Calculated properties

Compound; Symmetry; Case; observed; Theory; Remark; Result
Y3NiAlS7; P63, no. 173; ferromagnetic; -; GGA-PBE; -; maximum local spin moment 1.195 Bohr magnetons
CsRbTiBr3I3; C2; -; -; GGA-PBEsol; -; directionally averaged hole effective mass (harmonic mean) 0.648 m_e
SnW2MoS8; P3m1, no. 156; uniaxial strain ∥ [11-20]: -3%; -; r²SCAN+D3(BJ); -; "a-axis length 3.266 Å; c 24.68 Å; ρ 6.231 g cm⁻³; average distance from each atom to its closest neighbor 2.430 Å; minimum first-shell distance around W 2.410 Å; first-shell W bond distance (max.) 2.440 Å"
WMoS2Se2; P-6m2, no. 187; -; -; GGA-PBEsol; -; m_e* 0.61 m_e
KLuS2; R-3m; -1.5% biaxial strain in the (10-10) plane; KLuS2 (R-3m): optical gap 4.03 eV (at room temperature, by photoluminescence excitation, on Eu-doped single-crystalline platelets); HSE06@PBE; -; calculated energy gap 3.29 eV
Zn2SSe; P-4m2, no. 115; (001) biaxial strain, ε = +2.25%; -; GGA-PBEsol; -; atomic volume 21.0 A^3/atom
TiTaCo8Cu2; R3m, no. 160; uniaxial strain ∥ [0001]: -1%; -; MACE-MPA-0 (machine-learned potential); -; "E_strained − E_unstrained 0.916 meV per atom; uniaxial stress (+ tensile, − compressive) -2.438 GPa"
WGeSi2O8; P3m1, no. 156; -; -; DFT-LDA; -; directionally averaged hole effective mass (harmonic mean) 2.502 m_e
LiInO2; P41212, no. 92; -; -; DFT-LDA; doubtful: it includes the strain energy of another functional's geometry; E_f -1.89 eV atom⁻¹
Ba4As3; I-43d, no. 220; -; -; GGA-PBEsol; -; "ρ 5.347 g cm⁻³; average distance from each atom to its closest neighbor 3.283 Å; a-axis length 9.870 Å; As-site bond length averaged over the 8 nearest neighbours 3.421 Å"
NaLiNb2O6; R3; -1.6% biaxial strain in the (0001) plane; -; GGA-PBE; -; strain along the (0001) plane normal 0.895 %
Y2ScInN4; I4/mmm; +1% biaxial strain in the (110) plane; -; revPBE; -; calculated smallest direct gap 0.361 eV
YRh3C; Pm-3m, no. 221; uniaxial strain ∥ [111]: +3%; -; GGA-PBEsol; -; wavenumber of the lowest-lying optical phonon at the Brillouin zone centre (negative if imaginary) 88.23 cm⁻¹
Ba2NbSnO6; Fm-3m, no. 225; 6 GPa; -; SCAN; -; electronic density of states near the Fermi level (within about 0.2 eV) 0.804 states/eV per atom
YTaO4; P-4m2, no. 115; -; YTaO4 (phase not stated): optical gap 5.2 eV (luminescence excitation spectrum); GW (G₀W₀@PBEsol); -; calculated energy gap 3.81 eV
Cs2PbSe3; C2/m, no. 12; constrained to the Cs2SnSe3 lattice; -; PBE0; -; calculated smallest direct gap 2.550 eV
orthorhombic InS; Pnnm, no. 58; -; highest zone-centre phonon 317.6 cm⁻¹ (single crystal, 300 K, Raman scattering); WC; without LO-TO splitting; maximum zone-center phonon frequency (no LO-TO splitting) 309 cm⁻¹
SrCaTiSnO6; Pmmm, no. 47; -; -; GGA-PBEsol; -; calculated energy gap 2.92 eV
RuCo2Si6; Immm, no. 71; -; -; revPBE; doubtful: it includes the strain energy of another functional's geometry; E_f -0.31 eV atom⁻¹
InAlPAs; Pmm2, no. 25; -; -; PET-OMat-S (machine-learned potential); -; wavenumber of the lowest-lying optical phonon at the Brillouin zone centre (negative if imaginary) 79.08 cm⁻¹
Rb2SrSnIBr5; Pmmm, no. 47; -; -; PET-OMat-S+D3(BJ) (machine-learned potential); without LO-TO splitting; maximum zone-center phonon frequency (no LO-TO splitting) 193 cm⁻¹
BiVO4; Cmmm; -; BiVO4 (Pbcn): volume 13.46 Å³/atom (diffraction); GGA-PBEsol; -; atomic volume 12.7 A^3/atom
InGa3O6; Cm, no. 8; 4.5 GPa; -; GGA-PBEsol; doubtful; directionally averaged hole effective mass (harmonic mean) 0.840 m_e
Nb2O5; Pmmn; +2.25% biaxial strain in the (010) plane; Nb2O5 (α): electron mass 4 m_e (oxygen-deficient, n-type, Seebeck effect); r²SCAN; -; m_e* 0.83 m_e
α-GeTe; -; -; GeTe (Fm-3m): volume 26.81 Å³/atom (diffraction); RPBE; -; atomic volume 29.4 A^3/atom
SnGeSi6; R3m; -; -; r²SCAN; -; atomic volume 22.0 A^3/atom
Mo2SSe2Te; P3m1, no. 156; (0001) biaxial strain, ε = +1%; -; PBE+D3(BJ); -; wavenumber of the lowest-lying optical phonon at the Brillouin zone centre (negative if imaginary) 31.09 cm⁻¹
Mn3Fe3Pb2; P-6m2; -; -; DFT-LDA; -; atomic volume 13.6 A^3/atom
Na4Ti3NiO8; R-3m, no. 166; -; -; PBE+U; -; calculated E_CBM − E_VBM over the mesh k-points only (may exceed the true E_g, taken as 0 if below 0.1 eV) 0.00 eV
WCu; Pmma; on the lattice of WIr; -; GGA-PBE; -; "electronic density of states near the Fermi level (within about 0.2 eV) 0.662 states/eV per atom; avg. Fermi velocity v_F 4.355 10⁵ m/s"
L10-ordered FePt; -; ε_biax = +1% in the (001) plane, all other strains zero; unstrained FePt (P4/mmm): net moment 1.7 μB/atom; DFT-LDA; -; magnetization M 1.54 μB per atom
Ti2CO2; I-4m2, no. 119; 9 GPa; -; GGA-PBEsol; doubtful; ε(0) 26.7